Compound	Symmetry	System	Method	Remark	Result	lab value
SnAg3	#187	at 5 gigapascals	DFT (LDA)	-	volume 17.3 Å³ per atom	SnAg3 (Pmmn) at ambient pressure: volume 18.49 Å³/atom (diffraction)
Al3GaIn2N6	#8	-	DFT (PBEsol)	-	lattice constant a 12.05 Å; lattice constant b 3.244 Å; lattice constant c 7.699 Å; density 5.302 g/cm³; mean distance to the nearest neighbour 1.936 Å; β of the conventional cell 104.9 °	-
ZrSiGe2	#156	-	DFT (PBE)	-	volume 25.4 Å³ per atom	-
H4NF-I	-	-	DFT (PBE)	without LO-TO splitting	highest zone-center phonon frequency 3125 cm⁻¹	highest zone-centre phonon 2876 cm⁻¹ (powder, Raman spectroscopy)
ZrS2	#14	-	PET-OMAD-S (machine-learned potential)	-	formation energy -1.57 eV per atom	ZrS2 (P-3m1): formation enthalpy -135.3 kcal/mol, or -1.956 eV/atom (298 K)
α-PbCsBr3	-	-	LDA (VWN)	-	mean electron effective mass 0.21 electron masses	-
Cu3VSe2S2	Cmm2	+1.2% biaxial strain in the (010) plane	DFT (r2SCAN)	-	lattice constant a 7.709 Å; lattice constant b 7.823 Å; lattice constant c 5.542 Å; density 4.607 g/cm³; mean distance to the nearest neighbour 2.271 Å; shortest distance from Se to its first shell of neighbours 2.341 Å	-
InScYN3	#156	biaxial ε∥ = -1.5%, (0001) plane	DFT (PBE)	-	volume 12.8 Å³ per atom	-
BiAsSb6Se12	#6	biaxial ε∥ = -0.5%, (001) plane	PET-OMAD-S+D3(BJ) (machine-learned potential)	-	volume 24.5 Å³ per atom	-
Au	Fm-3m	+1.6% biaxial strain in the (001) plane, other dimensions held	revPBE	-	density of states within about 0.2 eV of the Fermi level 0.293 states/eV per atom; mean Fermi velocity 13.47 10⁵ m/s; energy relative to the unstrained cell 8.380 meV/atom; mean in-plane stress, positive in tension 4.316 GPa	-
zinc-blende AlAs	F-43m	-0.5% biaxial strain in the (001) plane	CHGNet 0.3.0 (machine-learned potential)	-	energy relative to the unstrained cell 0.092 meV/atom; mean in-plane stress, positive in tension -0.144 GPa	-
SnSi11	#8	biaxial ε∥ = -1.5%, (001) plane	GFN1-xTB (tight binding)	-	volume 22.3 Å³ per atom	-